r2SCAN+U gives AgWF₈ (#186) a volume per atom of 14.1 Å³/atom.
DFT-r2SCAN gives CdFeO₃ (#148) a volume per atom of 11.5 Å³/atom.
r2SCAN+rVV10 predicts that Rb₂Ba₂V₃F₁₂ (#147) has a volume per atom of 14.6 Å³/atom.
r2SCAN+U gives BaNi2TeO6 (P312) a volume per atom of 14.7 Å³/atom.
DFT-r2SCAN gives YOs₂B₃ (#63) a volume per atom of 11.4 Å³/atom.
r2SCAN+U gives Li₃V₂O₅ (#2) a volume per atom of 8.6 Å³/atom.
LAK predicts that BaSi₂ (#62) has a volume per atom of 29.2 Å³/atom. Experimentally, BaSi2 (P-3m1) has a volume of 25.20 Å³/atom (diffraction).
DFT-r2SCAN predicts that LiSr₂RhH₄ (#139) has a volume per atom of 14.1 Å³/atom.
DFT-r2SCAN predicts that cubic antiperovskite K₃OCl has a volume per atom of 27.1 Å³/atom.
DFT-HSE06 predicts that LiAg(OH)2 (C2/m) has a volume per atom of 9.3 Å³/atom.
DFT-PBE gives BaPO₃ (#14) a volume per atom of 18.3 Å³/atom.
DFT-r2SCAN predicts that Na₄CoO₄ (#14) has a volume per atom of 13.6 Å³/atom.
r2SCAN+U predicts that NiTcF6 (P21/c) has a volume per atom of 12.8 Å³/atom.
DFT-HSE06 predicts that CaAl2ThO6 (Pmma) has a volume per atom of 10.4 Å³/atom.
DFT-PBE predicts that CsEuI₃ (#62) has a volume per atom of 50.6 Å³/atom.
DFT-r2SCAN gives AgInSn2S6 (I41/amd) a volume per atom of 23.1 Å³/atom.
DFT-r2SCAN predicts that V₃CN (#63) has a volume per atom of 9.5 Å³/atom.
DFT-PBE gives Na₂HfO₃ (#193) a volume per atom of 13.3 Å³/atom.
DFT-r2SCAN predicts that NaNiSn (#63) has a volume per atom of 21.1 Å³/atom.
DFT-r2SCAN gives BaMg₂MoO₆ (#2) a volume per atom of 14.7 Å³/atom.
r2SCAN+rVV10 gives ZrCl (#166) a volume per atom of 22.6 Å³/atom. As measured, it has a volume of 22.37 Å³/atom (diffraction).
r2SCAN0 predicts that Mg₂B₆O₁₁ (#5) has a volume per atom of 7.7 Å³/atom.
DFT-r2SCAN gives Co₄Fe₅Ge₃O₁₆ (#5) a volume per atom of 10.3 Å³/atom.
r2SCAN+rVV10 predicts that Na₂WCl₆ (#163) has a volume per atom of 24.4 Å³/atom.